intermetallic ScAuAg (I4mm, no. 107) by PET-MAD-S 1.6 (machine-learned potential) (remark: without LO-TO splitting) => maximum zone-center phonon frequency (no LO-TO splitting) 218 cm-1
In6Al2Sb5As3 (Cm) by DFT (r2SCAN) (remark: without LO-TO splitting) => maximum zone-center phonon frequency (no LO-TO splitting) 333 cm-1
B1 PbS, +1.5% shear deformation between [110] and [001] by rev-vdW-DF2 (remark: without LO-TO splitting) => maximum zone-center phonon frequency (no LO-TO splitting) 59 cm-1 [experimental value: unstrained PbS (Fm-3m): highest zone-centre phonon 65 cm⁻¹ (at 300 K)]
Mo3S3Se2Te (P3m1, no. 156) by rVV10 (remark: without LO-TO splitting) => maximum zone-center phonon frequency (no LO-TO splitting) 422 cm-1
lanthanum aluminum silicide La2Al3Si (Pmm2, no. 25) by SevenNet-0 (machine-learned potential) (remark: without LO-TO splitting) => maximum zone-center phonon frequency (no LO-TO splitting) 338 cm-1
Ga5P3Sb2 (R3m) by DFT (r2SCAN) (remark: without LO-TO splitting) => maximum zone-center phonon frequency (no LO-TO splitting) 365 cm-1
ordered Mo0.4W0.6C (Amm2, no. 38) by DFT-PBEsol (remark: without LO-TO splitting) => maximum zone-center phonon frequency (no LO-TO splitting) 686 cm-1
lanthanum cobalt boride LaCo2B2 (I4/mmm, no. 139), -3% (001) biaxial strain by MACE-MPA-0 (machine-learned potential) (remark: without LO-TO splitting) => maximum zone-center phonon frequency (no LO-TO splitting) 566 cm-1
RbNiPF6 (P3) by DFT (r2SCAN) (remark: without LO-TO splitting) => maximum zone-center phonon frequency (no LO-TO splitting) 807 cm-1
intermetallic MgInBi (F-43m, no. 216) by PET-OMat-S (machine-learned potential) (remark: without LO-TO splitting) => maximum zone-center phonon frequency (no LO-TO splitting) 189 cm-1
Li2AcGaSe3S (Cm, no. 8) by DFT-PBEsol (remark: without LO-TO splitting) => maximum zone-center phonon frequency (no LO-TO splitting) 366 cm-1
zirconium ruthenium telluride ZrRuTe (F-43m, no. 216), +2.4% strain applied along the [111] axis by DFT (r2SCAN) (remark: without LO-TO splitting) => maximum zone-center phonon frequency (no LO-TO splitting) 210 cm-1
ordered PbGe0.5Sn0.5 (P-4m2, no. 115) by DFT-PBEsol (remark: without LO-TO splitting) => maximum zone-center phonon frequency (no LO-TO splitting) 173 cm-1
Ga3AlPAs3 (R3m), at 6 GPa by DFT (r2SCAN) (remark: without LO-TO splitting) => maximum zone-center phonon frequency (no LO-TO splitting) 414 cm-1
lithium indium rhodium oxide Li2InRhO4 (P2/m, no. 10) by hybrid DFT (HSE06) (remark: without LO-TO splitting) => maximum zone-center phonon frequency (no LO-TO splitting) 548 cm-1
ordered Cd0.375Hg0.25Zn0.375S (P3m1, no. 156), (0001) biaxial strain, ε∥ = -3%, ε⊥ = 0 by DFT (r2SCAN) (remark: without LO-TO splitting) => maximum zone-center phonon frequency (no LO-TO splitting) 364 cm-1